DFT results

LDA run on CaSnTe2 in No. 123 (remark: without LO-TO splitting) finished: highest phonon wavenumber at q = 0 (without LO–TO splitting) = 180 cm⁻¹
r2SCAN run on NiAlP in No. 216 finished: bulk modulus K = 150 GPa
HSE06 run on Ca2CuGa in No. 225 finished: wavenumber of the lowest-lying optical phonon at the Brillouin zone centre (negative if imaginary) = 57.39 cm⁻¹
r2SCAN run on YZr2Rh2Pt in I4/mmm finished: bulk modulus K = 140 GPa
HSE06 run on Ag2CoSnS4 in I-42m, +1.6% biaxial strain in the (100) plane finished: maximum zone-centre phonon frequency ω_max of the modelled cell = 358.0 cm⁻¹, largest local spin magnetic moment μ_spin = 2.596 Bohr magnetons, ΔE vs. the undeformed cell = 1.835 meV atom⁻¹, mean in-plane normal stress in the tension-positive convention = 0.793 GPa
SCAN run on ZnPt2In in No. 25, on the lattice of MgPt2In finished: DOS within ~0.2 eV of E_F = 0.266 states/eV per atom, mean carrier speed at the Fermi energy = 10.93 10⁵ m/s
RS-DDH+SOC run on Rb4GaI5 in No. 79 finished: calculated minimum direct energy gap = 5.135 eV
r²SCAN+D3(BJ)-ATM run on YScO4 in No. 8 (remark: doubtful) finished: electron effective mass m* = 1.70 m0
r²SCAN+rVV10 run on Ba2CoGa in No. 160, +1% uniaxial strain along [11-20] finished: V/N = 34.6 Å³ per atom
BEEF-vdW run on CsAuSe in Cmcm finished: V/N = 40.3 Å³ per atom [observed: volume = 35.34 Å³/atom (diffraction)]
PET-MAD-S 1.6 (machine-learned potential) run on TiSi2C3 in Pmm2 finished: wavenumber of the lowest-lying optical phonon at the Brillouin zone centre (negative if imaginary) = 149.2 cm⁻¹, κ_l,avg (300 K) = 126.9 W/(m K), directionally averaged lattice thermal conductivity at 300 K without isotope scattering = 142.0 W/(m K)
B3PW91 run on KNa2ZnH5 in No. 71, -1.5% biaxial strain in the (001) plane finished: calculated band gap E_g = 2.33 eV
r2SCAN run on CuPbAsO4 in No. 2, -1.5% biaxial strain in the (001) plane finished: maximum first-shell bond length around arsenic = 1.710 Å, strain perpendicular to the (001) plane = 1.403 %
G0W0+BSE run on Mg2ScAl3O8 in No. 166 finished: binding energy of the first direct exciton = 0.888 eV, optical gap (lowest bright exciton) = 6.451 eV, 589 nm refractive index with excitonic contributions included = 1.814
PBEsol run on Ga7P2Sb5 in No. 160 (remark: metallic, and in good metals electrons carry most of the heat; the lattice part leaves out scattering by electrons, so may be too high) finished: wavenumber of the lowest-lying optical phonon at the Brillouin zone centre (negative if imaginary) = 28.51 cm⁻¹, κ_l,avg (300 K) = 13.99 W/(m K), lattice thermal conductivity κ_⊥ (normal to c) at 300 K = 15.23 W/(m K), lattice thermal conductivity parallel to c (300 K) = 11.51 W/(m K), directionally averaged lattice thermal conductivity at 300 K without isotope scattering = 14.24 W/(m K)
PBEsol run on K2HgSiSSe3 in Cm (remark: without LO-TO splitting) finished: highest phonon wavenumber at q = 0 (without LO–TO splitting) = 486 cm⁻¹
HSE06 run on Ta2MoIr in No. 225, on the lattice of Ta2NbIr finished: calculated band gap E_g = 0.00 eV
vdW-DF3-opt2 run on ScZrW4 in F-43m, -2.25% biaxial strain in the (111) plane finished: calculated band gap E_g = 0.00 eV
HSE06 run on CaCu4Zn2 in I4/mmm (remark: without LO-TO splitting) finished: highest phonon wavenumber at q = 0 (without LO–TO splitting) = 243 cm⁻¹
r²SCAN+D4 run on KAgO2 in No. 15, +1.5% biaxial strain in the (001) plane, other dimensions held finished: calculated band gap E_g = 1.57 eV
r2SCAN run on CrRh2 in No. 12 finished: magnetic moment = 0.00 μ_B/atom
LDA (VWN) run on Mg2CdZnO4 in No. 115, at 8 GPa finished: calculated minimum direct energy gap = 1.413 eV
LDA+SOC run on beta-Sn in No. 141, +0.5% uniaxial strain along [001] finished: calculated band gap E_g = 0.00 eV [observed: unstrained Sn (I41/amd): band gap = 0 eV (a metal, no gap)]
r2SCAN run on Bi2Ga2AlSb5 in No. 160, on the lattice of In2Ga2AlSb5 finished: calculated band gap E_g = 0.00 eV
r2SCAN run on SnGe2 in No. 164, +1% biaxial strain in the (0001) plane, other dimensions held finished: mean distance to the closest neighbouring atom = 2.524 Å, min. Ge–1NN distance = 2.468 Å, maximum first-shell bond length around germanium = 2.635 Å
TASK run on AgAuSrSnCl6 in No. 146 finished: electron effective mass m* = 0.99 m0
PBEsol run on MgAl2ZrO6 in P-3m1 finished: calculated minimum direct energy gap = 1.861 eV
rev-vdW-DF2 run on VAu2 in Cmcm finished: DOS within ~0.4 eV of E_F = 0.962 states/eV per atom, largest local spin magnetic moment μ_spin = 1.810 Bohr magnetons
PBEsol run on K2CaCdSb2 in No. 115 (remark: doubtful) finished: total (electronic + ionic) dielectric constant = 13.9
PET-OMat-S (machine-learned potential) run on Pd4AuGaP in No. 123 finished: VRH shear modulus G = 49.58 GPa, VRH-averaged elastic modulus E = 134.0 GPa, elastic stiffness coefficient c11 = 201.2 GPa, elastic stiffness coefficient c12 = 147.9 GPa, elastic stiffness coefficient c13 = 104.3 GPa, elastic stiffness coefficient c33 = 240.2 GPa
r2SCAN run on Al3Ge in Pm-3m (remark: doubtful) finished: mean carrier speed at the Fermi energy = 10.55 10⁵ m/s
HSE06 run on Cd2Al3InO8 in R-3m finished: harmonic average of the effective mass of holes over crystal directions = 1.676 m0, VRH shear modulus G = 72.22 GPa, VRH-averaged elastic modulus E = 190.7 GPa, maximum zone-centre phonon frequency ω_max of the modelled cell = 729.6 cm⁻¹, enthalpy of mixing ΔH_mix from the Fd-3m end members CdAl2O4 and CdIn2O4 = 21.92 meV atom⁻¹, VRH Poisson's ratio = 0.320